When AlN (F-43m) is measured, the smallest direct gap is 5.93 eV (film, spectroscopic ellipsometry). GW (G0W0 from PBE) gives hexagonal aluminum nitride (P63/mmc) a calculated lowest direct band-gap energy E_dir of 3.966 eV. PBEsol gives cubic AgWO3 (silver tungsten oxide) (Pm-3m) a lowest ω_opt(Γ) (< 0 if imaginary) of 77.21 cm⁻¹. r2SCAN gives NbP (P63/mmc) (started as wurtzite) (remark: doubtful: it includes the strain energy of another functional's geometry) a ΔE_f of -0.67 eV/atom. PET-OMat-S (machine-learned potential) gives monoclinic Co3PdSi8 (cobalt palladium silicide) (C2/m) a compression modulus of 143 GPa. MACE-MPA-0 (machine-learned potential) gives orthorhombic Cu3Zn5O8 (copper zinc oxide) (Amm2) (remark: without LO-TO splitting) a highest optical phonon frequency at Γ of 496 cm⁻¹. PBE predicts that trigonal LaYAl2O6 (lanthanum yttrium aluminum oxide) (P-3m1) has a lowest ω_opt(Γ) (< 0 if imaginary) of 98.15 cm⁻¹, a mean clamped-ion dielectric constant of 3.942, a polarization-averaged long-wavelength refractive index of 1.985 and a birefringence (n_e − n_o) of -0.042. PBE predicts that rhombohedral PbCdTe2 (lead cadmium telluride) (R-3m) (biaxially strained by -0.75% in the (0001) plane) (remark: doubtful) has a N(E) within ~0.2 eV of E_F of 0.116 states/eV per atom. PBEsol gives CoPd (P3m1) (no spin) a volume of 12.4 Å³ per atom.